Computed values

Within HSE06 hybrid DFT, BiMn3(IO3)(SeO3)7 in P1 is found to have a theoretical least direct gap of 2.24 eV and an energy above competing phases of 40 meV/atom. alpha-LiGaGeO4 was studied in HSE06 hybrid DFT, where its theoretical least direct gap equals 5.17 eV and its theoretical band gap with spin-orbit coupling equals 5.17 eV. BiAl(BO3)2 in P-31c was studied in HSE06 hybrid DFT, where its theoretical least direct gap equals 5.63 eV. TiGe3O6 in R3 was studied in HSE06 hybrid DFT, where its theoretical least direct gap equals 2.59 eV and its theoretical band gap with spin-orbit coupling equals 2.46 eV. Within HSE06 hybrid DFT, CsNbN2 in I-42d is found to have a theoretical least direct gap of 2.70 eV and a theoretical band gap with spin-orbit coupling of 2.62 eV. Within HSE06 hybrid DFT, SnO2 in Pbcn is found to have a theoretical least direct gap of 3.16 eV, a density of 7.01 g/cm³ and an energy above competing phases of 17 meV/atom. In experiments on SnO2 (cassiterite (rutile type), P42/mnm), the density is 6.8 g/cm³. In experiments on SnO2 (rutile, P42/mnm), the band gap is 3.7 eV (0 K). Within HSE06 hybrid DFT, Cs4Sn2Te7 in C2 is found to have a theoretical least direct gap of 1.75 eV. Rb2NaGdH6 in Fm-3m was studied in HSE06 hybrid DFT, where its theoretical least direct gap equals 3.86 eV and its theoretical band gap with spin-orbit coupling equals 3.48 eV. Ra9Hg2Se9 in Cmcm was studied in r2SCAN+rVV10, where its theoretical least direct gap equals 1.05 eV. Within HSE06 hybrid DFT, zirconium tungstate in P-1 is found to have a theoretical least direct gap of 3.95 eV. As measured, ZrW2O8 (P213) has a band gap of 4.0 eV (powder). BaSb2Te4 in R-3m was studied in HSE06 hybrid DFT, where its theoretical least direct gap equals 0.74 eV and its theoretical band gap with spin-orbit coupling equals 0.46 eV. Within HSE06 hybrid DFT, Cs3Ca2Br2Cl5 in I4/mmm is found to have a theoretical least direct gap of 6.23 eV. Within HSE06 hybrid DFT, ordered CdSn0.5Ge0.5P2 in I-4 is found to have a theoretical least direct gap of 1.40 eV. příbramite (copper antimony diselenide) was studied in HSE06 hybrid DFT, where its theoretical least direct gap equals 1.07 eV. Li2MgNiAs2 in I-42d was studied in HSE06 hybrid DFT, where its theoretical least direct gap equals 1.25 eV. Within r2SCAN meta-GGA, SrNb3Cl3F6 in C2/m is found to have a theoretical least direct gap of 1.36 eV. Rb2GeTe3O12 in R-3m (ISPIN = 1) was studied in r2SCAN+U, where its theoretical least direct gap equals 1.79 eV. ordered Ga0.5Al0.5N in Pmc2_1 was studied in HSE06 hybrid DFT, where its theoretical least direct gap equals 4.38 eV and its theoretical band gap with spin-orbit coupling equals 4.37 eV. Ac2Si2S7 in P-1 was studied in HSE06 hybrid DFT, where its theoretical least direct gap equals 3.62 eV and its theoretical band gap with spin-orbit coupling equals 3.54 eV. Cu3Nb2O8 in P-1 was studied in HSE06 hybrid DFT, where its theoretical least direct gap equals 3.32 eV. As measured, Cu3Nb2O8 (P-1) has a band gap of 2.5 eV (film, 145 nm, 295 K, UV-vis absorption edge). MgHf(BO3)2 in R-3 was studied in HSE06 hybrid DFT, where its theoretical least direct gap equals 6.95 eV and its theoretical band gap with spin-orbit coupling equals 6.77 eV. (H3O)2(NO2)(NO3)3 in P1 was studied in HSE06 hybrid DFT, where its theoretical least direct gap equals 5.10 eV. Within HSE06 hybrid DFT, Be2ReO(OH)N2 in Pmn21 is found to have a theoretical least direct gap of 2.93 eV. Within HSE06 hybrid DFT, yttrium nitride in P6_3/mmc is found to have a theoretical least direct gap of 1.98 eV and a theoretical band gap with spin-orbit coupling of 1.69 eV. Experiment gives YN (Fm-3m) a smallest direct gap of 1.45 eV (powder, optical absorption edge) and a band gap of 1.5 eV. CaZrN2 in R-3m was studied in HSE06 hybrid DFT, where its theoretical least direct gap equals 2.13 eV and its theoretical band gap with spin-orbit coupling equals 1.38 eV. Li2V2Mo3S10 in Cmcm was studied in HSE06 hybrid DFT, where its theoretical least direct gap equals 1.54 eV. Bi3O4(NO3)2 in P2 was studied in HSE06 hybrid DFT, where its theoretical least direct gap equals 1.68 eV and its theoretical band gap with spin-orbit coupling equals 1.46 eV. ordered Li2Cd0.5Zn0.5In2Se2S3 in P2_1/m was studied in HSE06 hybrid DFT, where its theoretical least direct gap equals 2.39 eV. Mg6GeO8 in Cmmm was studied in HSE06 hybrid DFT, where its theoretical least direct gap equals 6.05 eV, its density equals 3.93 g/cm³ and its energy above competing phases equals 24 meV/atom. Nd2Pd2O7 in Fd-3m was studied in HSE06 hybrid DFT (remark: 4f levels left out), where its theoretical least direct gap equals 2.69 eV and its theoretical band gap with spin-orbit coupling equals 2.20 eV. ordered Ga0.5Al0.5F3 in R-3 was studied in HSE06 hybrid DFT, where its theoretical least direct gap equals 8.93 eV. Within HSE06 hybrid DFT, TaSbO5 in P2/c is found to have a theoretical least direct gap of 2.21 eV, a theoretical band gap with spin-orbit coupling of 2.22 eV, a density of 7.73 g/cm³ and an energy above competing phases of 17 meV/atom.